First-principles data

With r2SCAN, we obtain for Al6Ce2Fe (space group Fm-3m) a largest atomic moment of 2.15 μB, a magnetisation of 0.03 T and a size of the spin polarisation at Fermi level of 58 %.
With r²SCAN+rVV10, we obtain for PdSSe (space group Pca21) a net moment of 0.00 μB per atom.
With r²SCAN+rVV10, we obtain for CrI2 (space group P-31c) a largest atomic moment of 3.82 μB, a magnetisation of 0.49 T, a size of the spin polarisation at Fermi level of 100 % and a lead of parallel spins over the best other order of 16 meV per magnetic atom. In the lab, CrI2 (Cmc21) shows an ordered moment of 2.95 μB (for Cr, 8 K, time-of-flight neutron powder diffraction).
With HSE06, we obtain for CuHgRbS2 (space group I-4m2) a theoretical least direct gap of 1.58 eV.
Calculations on CaEuP2 (space group P-62m) with r²SCAN+rVV10 (remark: the magnetic order is undecided) yield a largest atomic moment of 6.71 μB, a magnetisation of 0.82 T, a size of the spin polarisation at Fermi level of 77 % and a lead of parallel spins over the best other order of 1 meV per magnetic atom.
Calculations on LiMg2OsH5 (space group Cmc21) with r2SCAN yield a density of 3.98 g/cm³ and a cohesive energy of 3.07 eV/atom.
Calculations on LuCuTe2 (space group P3m1) with r²SCAN+D4 yield a net moment of 0.00 μB per atom.
Calculations on Zr3V2GaAl3 (space group P63/mcm) (no spin) with r2SCAN yield an energy of formation of -0.33 eV per atom.